HISS predicts that AuKC$_2$ in P4$_2$/mmc ((001) in-plane biaxial strain of -2.4%) has a computed smallest direct gap of 2.980 eV.
PBEsol predicts that wurtzite SiC (initial structure: wurtzite) has a computed smallest direct gap of 3.848 eV. Experimentally, SiC (3C, F-43m) has a smallest direct gap of 6.0 eV (298 K).
PBEsol+D3(BJ) gives InS in Pnnm ((001) in-plane biaxial strain of +0.8%) (remark: doubtful: the result may owe much to the strain of another method's geometry) a computed smallest direct gap of 1.662 eV. As measured, unstrained InS (orthorhombic, Pnnm) has a smallest direct gap of 2.58 eV (single crystal, 10 K, optical absorption).
HSE06 predicts that ScLiSe$_2$ in P$\bar{3}$m1 (same cell size and shape as LiScS$_2$) has a computed smallest direct gap of 2.632 eV.
HISS gives CdZnO2 in P3m1 a computed smallest direct gap of 1.607 eV.
HSE06 predicts that In$_4$AsPSb$_2$ in I$\bar{4}$ ([001] axis strained uniaxially by +2%) has a computed smallest direct gap of 0.460 eV, an energy relative to the unstrained cell of 2.584 meV/atom and a uniaxial stress, positive in tension of 1.098 GPa.
HISS predicts that RbAlIn2I6 in R3 has a computed smallest direct gap of 2.952 eV.
MS-B86bl predicts that Al6Si5 in R-3c (-2.4% biaxial strain in the (0001) plane) has a computed smallest direct gap of 1.099 eV.
optB86b-vdW predicts that SnSc$_4$O$_8$ in C2/m has a computed smallest direct gap of 4.045 eV.
PBEsol predicts that Al$_4$ZnAs$_4$S in R3m (same cell size and shape as ZnGa$_4$As$_4$S) has a computed smallest direct gap of 1.310 eV.
r2SCAN+D4 predicts that AlZnBO$_4$ in I$\bar{4}$ has a computed smallest direct gap of 5.114 eV.
LC-ωPBE predicts that LiNaK$_2$S$_2$ in P$\bar{4}$m2 has a computed smallest direct gap of 9.070 eV.